When HgW2S4 [R3] is calculated with r2SCAN+rVV10, the net moment is 0.00 μB/atom.
When monoclinic Al4IrNi3La4(10-1) [Pm, #6] is calculated with DFT-r2SCAN (remark: on the second side of (10−1), next to La and Ni), the energy of CH4's fragments side by side in r2SCAN is -0.62 eV.
When NaCl-type strontia is calculated with DFT-r2SCAN, the mean linear thermal expansion at 300 K in the full quasi-harmonic approximation by r2SCAN is 13.2 10⁻⁶/K and the share of the positive part of the expansion at 300 K that modes with a negative Grüneisen parameter cancel, by r2SCAN is 0.00 %. When it is measured, the linear thermal expansion coefficient is 13.95 10⁻⁶/K (cubic, 298 to 1473 K).
When hexagonal RhBO3 [P-62c, #190] is calculated with DFT-HSE06, the calculated band gap is 2.90 eV.
When tetragonal Ba4GeSi(101) [P4/mmm, #123] is calculated with DFT-r2SCAN, the adsorption energy of whole NH3 in r2SCAN is -0.57 eV.
We ran DFT-HSE06 on double perovskite HfMgLa2O6 and found that its energy of formation is -3.46 eV/atom.
We ran DFT-r2SCAN on cubic OsRu3Si4 [Im-3m, #229] and found that its energy of formation is -0.57 eV/atom.
When triclinic Al9Mg7Sr3CsN16 [P1, #1] is calculated with DFT-r2SCAN, the net moment is 0.00 μB/atom.
We ran r2SCAN+rVV10 on chalcopyrite copper aluminum telluride(112) (remark: may be polar) and found that its surface energy is 0.62 J/m2.
We ran DFT-r2SCAN on triclinic Ca12Te4O25 [P1, #1] and found that its bulk modulus is 108 GPa.
When the (0001) surface of In4Ga3O9(AsO4) [R-3] is calculated with band alignment in G0W0 (on r2SCAN's bands), the ionisation energy by G0W0 is 11.81 eV and the electron affinity by G0W0 at the most stable face is 7.90 eV.
When triclinic TiTlLi2CsO4 [P1, #1] is calculated with r2SCAN+rVV10, the energy of formation is -2.27 eV/atom.
We ran DFT-r2SCAN on rhombohedral HfRbAsS [R3m, #160] and found that its density is 6.00 g/cm³, its energy above competing phases is 39 meV/atom and its cohesive energy is 4.55 eV/atom.
We ran r2SCAN+rVV10 on monoclinic Tl3CsF4 [Pm, #6] and found that its volume is 22.4 Å³/atom.
We ran DFT-HSE06 on monoclinic InPO3 [P2_1, #4] and found that its calculated band gap is 3.14 eV.
We ran r2SCAN+D4 on tetradymite-type Bi2TeSe2 and found that its volume is 31.2 Å³/atom. In experiments on it, the volume is 29.43 Å³/atom (diffraction).
When tetragonal MnCu2SrN2 [P4/nmm, #129] is calculated with DFT-r2SCAN, the net moment is 0.00 μB/atom.
We ran HSE06+D3 on triclinic AuAs11S12Br12 [P1, #1] (remark: the magnetic order is undecided) and found that its net moment is 0.06 μB/atom.
We ran DFT-r2SCAN on rhombohedral Be17Nb2 [R-3m, #166] (temperature: 1500, phases: crystal) and found that its volume of the crystal at 1500 K, by ab initio dynamics is 9.46 Å³ per atom.
We ran DFT-r2SCAN on tetragonal MnCeSi(001) [P4/nmm, #129] and found that its adsorption energy of H by r2SCAN is -0.44 eV, its adsorption energy of N by r2SCAN is -1.77 eV and its adsorption energy of H less that of N by r2SCAN is 1.32 eV.
When Cs4BeGa3Ti3O12(AsO4) [P1] is calculated with DFT-r2SCAN, the energy of formation is -2.48 eV/atom.
We ran DFT-r2SCAN on Hf10Pt3B17 [Cmcm] and found that its volume is 11.0 Å³/atom.
We ran DFT-r2SCAN on tetragonal Ga4WTiHf [I-4m2, #119] and found that its volume is 16.0 Å³/atom.
When the (011) surface of RhIrGe2 [Pmn21] is calculated with DFT-r2SCAN, the surface energy is 1.66 J/m2.